First-principles data

Formula	Space group	System	Method	Remark	Result	expt.
Al5 Sc1 Ti2	#139	-	the RPA on formation and cohesion (on r²SCAN's orbitals)	from hcp Ti	formation energy by the RPA -0.446 eV per atom	-
Nb3 Tc2	#139	-	r²SCAN+rVV10	-	volume 16.3 Å³ per atom	-
Cd1 F6 K2 Zn1	#123	-	r²SCAN	-	volume 15.0 Å³ per atom	-
Al2 Au7 Zn1	#139	(112) slab	r²SCAN	-	surface energy 0.83 J/m²	-
CClF3	Cmc21	-	rev-vdW-DF2	-	energy of formation -1.48 eV per atom	-
Co5 Ga2 Mn1	#139	-	r²SCAN	-	energy of formation -0.14 eV per atom	-
barium hexaselenodiphosphate(IV) (Ba2P2Se6)	#14	-	HSE	-	calculated band gap 3.17 eV	-
Li7 O16 W5	#1	-	r²SCAN+U+rVV10	-	bulk modulus 99 GPa	-
Na3V3O8	P-3m1	-	r²SCAN	-	energy of formation -2.50 eV per atom	-
Ga5 Mn1 V1	#127	-	r²SCAN	-	volume 15.5 Å³ per atom	-
Al8 Cu4 Dy1	#139	-	r²SCAN	-	energy given off on taking up F2 10.80 eV per molecule; mass that the first step takes up as F2 9.0 %	-
La2Ni7	R-3m	-	r²SCAN	-	density 8.66 g/cm³; energy above competing phases -1 meV/atom; cohesive energy 4.75 eV/atom; states at Fermi level 0.66 per eV per atom	La2Ni7 (Ce2Ni7 type, P63/mmc): density = 8.36 g/cm³ (X-ray density, X-ray powder diffraction)
cobalt ferrite (CoFe2O4)	#74	-	r²SCAN+U	-	largest atomic moment 3.96 μB; magnetisation 0.47 T; lead of parallel spins over the best other order -206 meV per magnetic atom	CoFe2O4 (spinel, Fd-3m): saturation magnetisation = 0.503 T (293 K)
Mg1 Mn1 Na2 O4	#10	-	r²SCAN+U	-	largest atomic moment 2.68 μB; magnetisation 0.00 T; lead of parallel spins over the best other order -2 meV per magnetic atom	-
Cr2Rh3	Cmcm	-	r²SCAN	-	energy of formation -0.11 eV per atom	-
ordered Hg0.2Cd0.8S	#160	-	HSE	-	calculated least direct gap 1.51 eV; calculated band gap with spin-orbit coupling 1.50 eV	-
Ga2 Mo1 Ni9	#123	-	r²SCAN	-	net moment 0.00 μB per atom	-
As2 Ba1 P1	#5	-	HSE	-	calculated least direct gap 1.20 eV	-
Hf1 La1 Rh1	#129	-	r²SCAN	-	bulk modulus 91 GPa	-
Cr3 N1 Pd1	#115	-	the RPA on formation and cohesion (on r²SCAN's orbitals)	-	cohesive energy by the RPA 4.15 eV per atom; formation energy by the RPA -0.306 eV per atom	-
dichromium carbide (Cr2C)	#60	-	GGA-PBEsol	-	volume 9.5 Å³ per atom	-
Cd2 Hg1 Mg1 S4	#121	(001) slab	r²SCAN+rVV10	-	surface energy 0.75 J/m²	-
Ca2ZnN	Cmcm	-	GGA-PBEsol	-	bulk modulus 47 GPa	-
Al1 Fe2 Mn1	#139	-	r²SCAN	-	magnetisation 0.00 T; size of the spin polarisation at Fermi level 0.00 %	Al1 Fe2 Mn1 (Fm-3m): saturation moment per atom = 0.3425 μB (2 K, spontaneous magnetization)